Calculated properties

We ran DFT (PBEsol) on MgCd₃O₄ (magnesium cadmium oxide) in Pmm2 (at 10 gigapascals) and found that its density is 7.608 g cm⁻³, its mean distance to the closest neighbouring atom is 2.186 Å and its average of the 4 shortest interatomic distances from the Cd site is 2.261 Å.

When YAlBN3 in P-3m1 is calculated with rVV10, the density is 3.311 g cm⁻³, the mean distance to the closest neighbouring atom is 1.868 Å, the cell length a is 3.077 Å, the lattice parameter c is 20.64 Å and the average of the 3 shortest interatomic distances from the Y site is 2.052 Å.

We ran DFT (PBEsol) on LiRhAl₂ intermetallic in Fm-3m (-1% biaxial strain parallel to (001)) and found that its density is 5.113 g cm⁻³, its mean distance to the closest neighbouring atom is 2.585 Å, its minimum distance from Rh to its nearest neighbors is 2.585 Å, its longest Rh bond length in the first coordination shell is 2.585 Å and its ε⊥ (normal to the (001) plane) is 1.389 %.

When Zr₃Nb₂WN₆ (zirconium niobium tungsten nitride) in Cmmm is calculated with DFT (PBEsol), the density is 9.147 g cm⁻³, the mean distance to the closest neighbouring atom is 2.213 Å, the cell length a is 4.439 Å, the unit-cell edge length b is 13.34 Å, the lattice parameter c is 4.459 Å and the average of the 6 shortest interatomic distances from the Zr site is 2.224 Å.

We ran DFT (PBE) on VMoN₂ (vanadium molybdenum nitride) in P-6m2 and found that its density is 7.721 g cm⁻³, its mean distance to the closest neighbouring atom is 2.111 Å, its cell length a is 2.819 Å, its lattice parameter c is 5.465 Å and its average of the 6 shortest interatomic distances from the V site is 2.096 Å.

We ran DFT (PBEsol) on ScCu₃Ga₂O₆ (scandium copper gallium oxide) in C2/m and found that its density is 5.696 g cm⁻³, its mean distance to the closest neighbouring atom is 1.880 Å, its cell length a is 5.278 Å, its unit-cell edge length b is 9.142 Å, its lattice parameter c is 5.959 Å and its cell angle beta (conventional cell) is 107.2 degrees.

We ran DFT (PBEsol) on GePbCSn in P3m1 and found that its density is 7.425 g cm⁻³, its mean distance to the closest neighbouring atom is 2.402 Å, its cell length a is 3.572 Å, its lattice parameter c is 24.92 Å and its average Pb-site bond length (first coordination sphere) is 2.251 Å.

When CdZnSe₂ (cadmium zinc selenide) in Pmc2₁ is calculated with DFT (PBE), the density is 5.245 g cm⁻³, the mean distance to the closest neighbouring atom is 2.534 Å, the cell length a is 4.195 Å, the unit-cell edge length b is 7.332 Å, the lattice parameter c is 6.910 Å and the average of the 4 shortest interatomic distances from the Se site is 2.587 Å.

We ran DFT (r2SCAN) on Y₂Al₃BN₆ in Cm and found that its density is 4.080 g cm⁻³, its mean distance to the closest neighbouring atom is 1.845 Å, its cell length a is 12.62 Å, its unit-cell edge length b is 3.249 Å, its lattice parameter c is 7.208 Å and its cell angle beta (conventional cell) is 103.1 degrees.

When SrMgDySbO₆ in F-43m is calculated with DFT (PBE), the density is 5.668 g cm⁻³, the mean distance to the closest neighbouring atom is 2.195 Å, the cell length a is 8.324 Å and the average of the 12 shortest interatomic distances from the Mg site is 2.945 Å.

When Pb₆C₅Ge in Pmm2 is calculated with DFT (r2SCAN), the density is 9.249 g cm⁻³, the mean distance to the closest neighbouring atom is 2.340 Å, the cell length a is 3.814 Å, the unit-cell edge length b is 11.75 Å, the lattice parameter c is 5.512 Å and the average Pb-site bond length (first coordination sphere) is 2.326 Å.

When Hf2NbTiO8 in I-42m is calculated with DFT (r2SCAN), the density is 8.123 g cm⁻³, the mean distance to the closest neighbouring atom is 1.974 Å, the cell length a is 4.997 Å, the lattice parameter c is 10.24 Å and the average of the 8 shortest interatomic distances from the Nb site is 2.168 Å.

When Ta₂TiC₃ (tantalum titanium carbide) in P-3m1 is calculated with DFT (PBE), the density is 11.31 g cm⁻³, the mean distance to the closest neighbouring atom is 2.212 Å, the cell length a is 3.141 Å, the lattice parameter c is 7.661 Å and the average of the 6 shortest interatomic distances from the Ta site is 2.226 Å.

When Ni₂Ge (nickel germanide) in P6₃/mmc is calculated with DFT (PBE), the density is 8.821 g cm⁻³, the mean distance to the closest neighbouring atom is 2.399 Å, the cell length a is 4.028 Å, the lattice parameter c is 5.092 Å and the average Ni-site bond length (first coordination sphere) is 2.595 Å. When Ni2Ge (P63/mmc) is measured, a = 3.96 Å (NiAs type).

When WSn₃Se₃Te₅ in P3m1 is calculated with rev-vdW-DF2, the density is 7.165 g cm⁻³, the mean distance to the closest neighbouring atom is 2.877 Å, the cell length a is 3.759 Å, the lattice parameter c is 26.80 Å and the average of the 6 shortest interatomic distances from the Sn site is 2.938 Å.

We ran DFT (PBE) on RhIrAl₂ intermetallic in P4/mmm and found that its density is 10.65 g cm⁻³, its mean distance to the closest neighbouring atom is 2.600 Å, its cell length a is 3.008 Å, its lattice parameter c is 6.020 Å and its average of the 8 shortest interatomic distances from the Ir site is 2.615 Å.

We ran DFT (PBE) on LiCu₃In₂ intermetallic in P-6m2 and found that its density is 6.274 g cm⁻³, its mean distance to the closest neighbouring atom is 2.544 Å, its cell length a is 4.265 Å and its lattice parameter c is 14.35 Å.

When PbF₂ (lead fluoride) in Fm-3m (+1.2% biaxial strain parallel to (001)) is calculated with DFT (PBE), the density is 7.474 g cm⁻³, the mean distance to the closest neighbouring atom is 2.606 Å, the minimum distance from Pb to its nearest neighbors is 2.606 Å, the longest Pb bond length in the first coordination shell is 2.606 Å and the ε⊥ (normal to the (001) plane) is -1.131 %. As measured, unstrained PbF2 (β, fluorite, Fm-3m) has a density of 7.77 g/cm³.

When HfNb₃Mo₂C₃ (hafnium niobium molybdenum carbide) in P3m1 is calculated with DFT (r2SCAN), the density is 9.160 g cm⁻³, the mean distance to the closest neighbouring atom is 2.174 Å, the cell length a is 3.124 Å, the lattice parameter c is 14.70 Å and the average of the 3 shortest interatomic distances from the Hf site is 2.246 Å.

We ran DFT (PBE) on beta-Ni3Sb in Fm-3m and found that its density is 9.460 g cm⁻³, its mean distance to the closest neighbouring atom is 2.570 Å, its cell length a is 5.936 Å and its average of the 8 shortest interatomic distances from the Sb site is 2.570 Å. Measurements on it find a = 6.05 Å (cubic).

When β-Pd3Mg in Pm-3m is calculated with DFT (PBE), the density is 9.138 g cm⁻³, the mean distance to the closest neighbouring atom is 2.805 Å, the cell length a is 3.967 Å and the average of the 12 shortest interatomic distances from the Mg site is 2.805 Å.

We ran DFT (PBE) on Pb₂ZrHfO₆ (lead zirconium hafnium oxide) in P4mm and found that its density is 8.758 g cm⁻³, its mean distance to the closest neighbouring atom is 2.151 Å, its cell length a is 5.886 Å, its lattice parameter c is 4.270 Å and its shortest interatomic distance involving Pb is 2.586 Å.

When Ag₂LaNdO₄ (silver lanthanum neodymium oxide) in I-4m2 is calculated with DFT (PBEsol), the density is 7.457 g cm⁻³, the mean distance to the closest neighbouring atom is 2.356 Å, the cell length a is 4.604 Å, the lattice parameter c is 11.83 Å and the average of the 4 shortest interatomic distances from the Ag site is 2.367 Å.

When HgBr (mercury bromide) in Fm-3m is calculated with r2SCAN+D3(BJ) (remark: doubtful), the density is 8.122 g cm⁻³. As measured, HgBr (I4/mmm) has a density of 7.51 g/cm³.

We ran DFT (r2SCAN) on WAs in P63mc and found that its density is 12.29 g cm⁻³, its mean distance to the closest neighbouring atom is 2.517 Å, its cell length a is 3.050 Å, its lattice parameter c is 8.682 Å and its average of the 4 shortest interatomic distances from the As site is 2.523 Å.

When VB (vanadium boride) in Fm-3m is calculated with DFT (LDA), the density is 5.482 g cm⁻³, the mean distance to the closest neighbouring atom is 2.107 Å, the cell length a is 4.214 Å and the average of the 6 shortest interatomic distances from the B site is 2.107 Å. As measured, VB (CrB type, Cmcm) has a density of 5.44 g/cm³ (pycnometry).

When PdCl₂ (palladium chloride) in Pnnm is calculated with DFT (PBEsol), the density is 3.924 g cm⁻³, the mean distance to the closest neighbouring atom is 2.312 Å, the cell length a is 6.590 Å, the unit-cell edge length b is 6.715 Å, the lattice parameter c is 3.391 Å and the average of the 4 shortest interatomic distances from the Pd site is 2.312 Å. Measurements on it find a density of 4 g/cm³ (rhombic) and a = 3.81, b = 11, c = 3.34 Å (diffraction, on the paper's own axes).

When CoNi₂Pd intermetallic in P2/m is calculated with DFT (PBEsol), the density is 10.10 g cm⁻³, the mean distance to the closest neighbouring atom is 2.533 Å, the cell length a is 4.376 Å, the unit-cell edge length b is 2.565 Å, the lattice parameter c is 4.392 Å and the cell angle beta (conventional cell) is 109.4 degrees.

When Sc₂TaNbO₈ (scandium tantalum niobium oxide) in C2 is calculated with DFT (r2SCAN), the density is 6.164 g cm⁻³, the mean distance to the closest neighbouring atom is 1.937 Å, the cell length a is 6.812 Å, the unit-cell edge length b is 10.59 Å, the lattice parameter c is 4.950 Å and the cell angle beta (conventional cell) is 132.1 degrees.

When FeB in I41/amd is calculated with DFT (PBE), the density is 6.915 g cm⁻³, the mean distance to the closest neighbouring atom is 1.968 Å, the cell length a is 2.928 Å, the lattice parameter c is 14.93 Å and the average of the 7 shortest interatomic distances from the Fe site is 2.146 Å. In the lab, FeB (Pnma) shows a density of 6.706 g/cm³ (X-ray).

When Al₄P₃As in R3m is calculated with DFT (PBEsol), the density is 2.718 g cm⁻³, the mean distance to the closest neighbouring atom is 2.378 Å, the cell length a is 3.905 Å, the lattice parameter c is 38.27 Å and the average of the 4 shortest interatomic distances from the Al site is 2.392 Å.

When WCo2 in Fd-3m is calculated with DFT (PBEsol), the density is 14.37 g cm⁻³, the mean distance to the closest neighbouring atom is 2.443 Å, the cell length a is 6.534 Å and the average of the 16 shortest interatomic distances from the W site is 2.739 Å.